Calculated properties

## Bi$_{3}$AlO$_{6}$ (R3)
DFT (PBE) results
remark: without LO-TO splitting
highest zone-center phonon: 591 cm⁻¹

## NiH (nickel hydride) (Fm$\bar{3}$m)
AM05 results
mean Fermi velocity: 4.302 10⁵ m/s
shear modulus (Hill average): 78.63 GPa
Young's modulus (Hill average): 210.7 GPa
elastic constant C11: 321.2 GPa
elastic constant C12: 168.5 GPa
elastic constant C44: 80.19 GPa

## WMoN2 (Imm2), -2% uniaxial strain along [100]
PET-OMAD-S (machine-learned potential) results
volume: 10 Å³ per atom

## anatase-type zirconia (I4$_{1}$/amd)
DFT (PBE) results
volume: 15 Å³ per atom
measured: ZrO2 (P21/c): volume 11.74 Å³/atom (diffraction)

## Heusler MgPd$_{2}$In
DFT-LDA results
volume: 16 Å³ per atom

## AlBNP (Cm), +1% uniaxial deformation along [001]
r2SCAN meta-GGA results
density of states within about 0.2 eV of the Fermi level: 0.054 states/eV per atom
energy relative to the unstrained cell: 0.926 meV/atom
uniaxial stress, positive in tension: 2.347 GPa

## MgCdSnO$_{3}$ (P4mm)
SevenNet-l3i5 (machine-learned potential) results
remark: doubtful: it includes the strain energy of another functional's geometry
formation energy: -1.4 eV per atom

## ZrSn$_{3}$S$_{8}$ (R$\bar{3}$m), -2% uniaxial deformation along [0001]
HSE06@PBE results
theoretical band gap: 1.5 eV

## ScCu$_{3}$Ga$_{2}$O$_{6}$ (C2/m), at the lattice parameters of ScCu$_{3}$In$_{2}$O$_{6}$
HSE03 results
theoretical band gap: 2.0 eV

## MoO$_{3}$ (molybdenum trioxide), 2D form
HSE06@PBE results
electron affinity: 6.1 eV

## ordered GaAs$_{0.8}$Sb$_{0.2}$ (Cm)
DFT (PBEsol) results
volume: 24 Å³ per atom

## Au5Ag (P2/m), -1.2% biaxial strain in the (001) plane
PET-OMAD-S (machine-learned potential) results
volume: 17 Å³ per atom

## RuIrSi$_{4}$ (R$\bar{3}$m)
MACE-MPA-0 (machine-learned potential) results
elastic constant C11: 214.8 GPa
elastic constant C12: 167.6 GPa
elastic constant C13: 154.4 GPa
elastic constant C33: 214.4 GPa
elastic constant C44: 6.98 GPa

## GaAl$_{2}$AsSb$_{2}$ (P3m1), -2.25% biaxial strain parallel to (0001), zero out-of-plane strain
DFT-LDA results
remark: without LO-TO splitting
highest zone-center phonon: 375 cm⁻¹

## AuInSn$_{2}$ (P$\bar{3}$m1)
PET-OMAD-S (machine-learned potential) results
formation energy: -0.1 eV per atom

## SrCaHf$_{2}$O$_{6}$ (I$\bar{4}$2m), at the lattice parameters of SrCaTi$_{2}$O$_{6}$
r2SCAN meta-GGA results
remark: doubtful
hole mass (harmonic mean over directions): 0.867 m_e

## AuNiPdSn (P3m1), (11$\bar{2}$0) in-plane biaxial strain of -2.4%
DFT (PBE) results
volume: 19 Å³ per atom

## Bi$_{4}$PO$_{4}$Cl (C2/m), (001) in-plane biaxial strain of -2%
DFT (PBE) results
volume: 19 Å³ per atom

## RbAgO (I4/mmm), (001) in-plane biaxial strain of -1.5%
r2SCAN meta-GGA results
volume: 24 Å³ per atom
measured: unstrained RbAgO (I4/mmm): volume 23.74 Å³/atom (diffraction)

## NaAg$_{3}$I$_{4}$ (P$\bar{4}$3m)
GFN1-xTB (tight binding) results
lowest optical phonon at the zone centre (negative if imaginary): 41.05 cm⁻¹

## InB$_{5}$N$_{4}$P$_{2}$ (P3m1)
DFT-LDA results
density of states within about 0.4 eV of the Fermi level: 0.256 states/eV per atom

## Sr$_{2}$SbCl (P4/mmm)
DFT (PBEsol) results
remark: without LO-TO splitting
highest zone-center phonon: 249 cm⁻¹

## RbSrLaMoO$_{6}$ (F$\bar{4}$3m)
MACE-MPA-0 (machine-learned potential) results
lowest optical phonon at the zone centre (negative if imaginary): -163.0 cm⁻¹

## PtIrGeSi (P4mm), at the lattice parameters of PtNiGeSi
DFT (PBEsol) results
mean distance to the nearest neighbour: 2.388 Å
mean distance from the Ir site to its 6 nearest neighbours: 2.477 Å

## Hf7ZrC8 (C2/m)
r2SCAN meta-GGA results
theoretical band gap: 0.0 eV

## RuCoNi (I4mm)
DFT (PBEsol) results
density of states at the Fermi level: 1.394 states/eV per atom
mean Fermi velocity: 3.156 10⁵ m/s
spin polarisation near the Fermi level: -1.65 %
largest spin moment on one atom: 1.129 μB

## Cs$_{2}$Ni$_{2}$Cl$_{3}$I$_{3}$ (Cm)
DFT (PBE) results
largest spin moment on one atom: 1.364 μB

## Cd2ZnTe3 (I-4m2), -1% uniaxial strain along [001]
PET-OMAD-S+D3(BJ) (machine-learned potential) results
remark: without LO-TO splitting
highest zone-center phonon: 186 cm⁻¹

## InGa$_{2}$PAs$_{2}$ (Imm2)
GFN1-xTB (tight binding) results
elastic Debye temperature: 277.7 K

## TiS$_{2}$ (titanium disulfide), 2D form
DFT (PBEsol) results
mean distance to the nearest neighbour: 2.405 Å
height between the outermost atoms: 2.853 Å
lattice constant a: 3.354 Å
mean distance from the S site to its 3 nearest neighbours: 2.405 Å

## Rb$_{2}$LiLuCl$_{6}$ (R$\bar{3}$m)
r2SCAN meta-GGA results
density: 3.438 g/cm³
mean distance to the nearest neighbour: 2.728 Å
lattice constant a: 7.234 Å
lattice constant c: 36.17 Å
mean distance from the Rb site to its 12 nearest neighbours: 3.648 Å

## ordered In$_{0.5}$Al$_{1.5}$O$_{3}$ (R3)
DFT (PBE) results
hole mass (harmonic mean over directions): 2.181 m_e